DFT results

| Formula | Space group | Theory | Remark | Result | measured |
|---|---|---|---|---|---|
| zinc-blende indium(III) antimonide | F4̄3m | PET-MAD-S 1.6 (machine-learned potential) | without LO-TO splitting | highest optical phonon frequency at Γ 175 1/cm | highest zone-centre phonon = 184.8 cm⁻¹ |
| EuFe₄Sb₁₂ | Im3̄ | PBE+U | - | largest local spin magnetic moment μ_spin 6.760 Bohr magnetons | - |